Simulation summary

Formula & Symmetry & System & Functional & Remark & E$_{vac}$ − E$_{F}$ [eV] & experiment \\
\hline
AgCo$_{2}$F$_{8}$Ni & - & (010) film, about 10 Å thick, orientation given in the ordered crystal's axes, with hydrogen in place of the outermost fluorine & r2SCAN & - & 5.46 & - \\
Au$_{2}$Sb (11$\bar{2}$0) & P6$_{3}$/mmc & 10.4-Å-thick slab & HSE06 & - & 4.72 & - \\
C$_{4}$Hf$_{5}$N & - & (100) film, thickness ≈ 11 Å, indexed as {310} in the underlying cubic cell, Si substituted for the outermost C & PBEsol & doubtful & 4.82 & - \\
S$_{4}$SnW & C2/m & sheet, 1L & r2SCAN+rVV10 & - & 6.07 & - \\
BiCu & - & sheet & HSE06 & doubtful & 3.97 & - \\
CaSr$_{8}$ (001) & I4/mmm & 5.9-Å-thick slab & HISS & - & 2.44 & - \\
cobalt (0001) & R$\bar{3}$m & 14.7-Å-thick slab & r2SCAN+rVV10 & - & 4.66 & Co (hcp, P63/mmc): work function = 5.1 eV ((0001) face, 300 K, photoemission) \\
TiV$_{3}$ (110) & Cmcm & 9.9-Å-thick slab & MS1 & - & 3.42 & - \\
La3Cu2Zn7 & C2/m & (100) surface, 13.2 Å film & HSE06 & - & 3.12 & - \\
CoCu$_{7}$ (010) & P2$_{1}$/m & 5.0-Å-thick slab & PBEsol & - & 4.54 & - \\
MnSi2 & I4/mmm & (001) surface, 3.7 Å film & LDA & - & 4.88 & - \\
AlGaN$_{2}$Ti$_{4}$ (11$\bar{2}$0) & P$\bar{6}$m2 & 7.4-Å-thick slab & LDA & - & 3.08 & - \\
MgY2Cu2 & P4/mbm & (100) surface, 3.8 Å film & r2SCAN+SOC & - & 3.03 & - \\
Ag$_{5}$Au$_{7}$ (010) & C2/m & 4.3-Å-thick slab & HSE06 & - & 4.91 & - \\
Mg2PdAu6 & C2/m & (010) surface, 7.9 Å film & rev-vdW-DF2 & - & 4.79 & - \\
Ba2Ca3Ag2 & C2/m & (001) surface, 8.8 Å film & HSE06 & - & 2.77 & - \\
GeIrLa & - & (001) film, about 10 Å thick, orientation given in the ordered crystal's axes, with scandium in place of the outermost lanthanum & HSE06 & - & 4.18 & - \\
CuMg$_{4}$Zn (100) & I422 & 16.4-Å-thick slab & r2SCAN+D3(BJ) & - & 3.52 & - \\
HfNZr$_{2}$ (11$\bar{2}$0) & R$\bar{3}$m & 9.6-Å-thick slab & r2SCAN & - & 3.08 & - \\
Ga$_{2}$Ir$_{2}$LaSr (11$\bar{2}$0) & P$\bar{3}$m1 & 4.3-Å-thick slab & r2SCAN+rVV10+SOC & - & 3.05 & - \\
Mg2Sc2Zr & - & (001) film, about 11 Å thick (on the ordered crystal's own axes), with Hg for the outermost Mg & rev-vdW-DF2 & - & 4.19 & - \\
La$_{2}$P$_{2}$PtRh (11$\bar{2}$0) & P$\bar{6}$m2 & 8.3-Å-thick slab & PBEsol & - & 3.74 & - \\
AgIrLa$_{2}$ (11$\bar{2}$0) & R$\bar{3}$m & 12.6-Å-thick slab & r2SCAN+SOC & - & 3.08 & - \\
GePt$_{8}$ (100) & I4/mmm & 8.3-Å-thick slab & HSE06 & - & 5.15 & - \\